At the optB86b-vdW level, tetragonal diplatinum silicide (101) (9.9 Å slab) shows a surface energy γ of 1.59 J/m2.
At the rVV10 level, an atomically thin sheet of Ge2NBr (space group Pmn21) (1 ML) shows an average nearest-neighbor distance ⟨dNN⟩ of 2.200 Å, a height difference Δz between the highest and lowest atoms of 8.120 Å, an a-axis lattice constant of 3.508 Å and a b lattice parameter of 4.294 Å.
According to PBE+D3(BJ), vanadium disulfide (space group P-3m1) has an a-axis lattice constant of 3.139 Å, a lattice parameter c of 5.608 Å, a ρ_calc of 3.994 g/cc, an average nearest-neighbor distance ⟨dNN⟩ of 2.331 Å and a mean spacing of neighbouring layers of 5.608 Å. When it is measured, a = 3.23 Å.
At the DFT-PBE level, Sb_Ge (site 4 of 6) in SnSiGe2 (space group Pm) (doped with 16.7% antimony) shows a mean density of states in a window of roughly ±0.4 eV centred on EF of 0.255 states/eV per atom.